First-principles data

crystal  symmetry  experimental value  method  calculated band gap with spin-orbit coupling [eV]
BaSr4Ti5O15  P4/mmm  Ba0.2Sr0.8TiO3 (alloy, Pm-3m): smallest direct gap = 3.63 eV (film, optical transmission)  hybrid DFT (HSE06)  3.28